First-principles data

HfZrO4 in P21/c, (010) surface, 7.3 Å film by HSE06@PBE => calculated band gap 5.6 eV
Pd₄S (tetrapalladium sulfide) in P4̄2₁c, tetragonal, (0 0 1) surface, d_slab = 8.3 Å by r2SCAN => calculated band gap 0.0 eV
TaV₅N₆ in P6̄2m, hexagonal by WC => calculated band gap 0.0 eV
sulvanite-type copper tantalum selenide by rSCAN => calculated band gap 1.8 eV [experiment: band gap = 2.43 eV (powder, optical absorption)]
TaVSb₂O₁₀ in Cm, monoclinic by PBE0 => calculated band gap 3.3 eV
wurtzite boron nitride(101̄0) surface, d_slab = 11.0 Å by HSE06 => calculated band gap 5.2 eV [experiment: bulk BN (h-BN, P63/mmc): band gap = 5.9 eV (approximate)]
ZnAl₂Se₄ (zinc aluminum selenide) in C2, monoclinic by HSE06@PBE => calculated band gap 3.2 eV [experiment: ZnAl2Se4 (I-4): band gap = 3.5 eV (single crystal, 298 K)]
Al₄P₂AsSb in Pm, monoclinic by revTPSS => calculated band gap 0.6 eV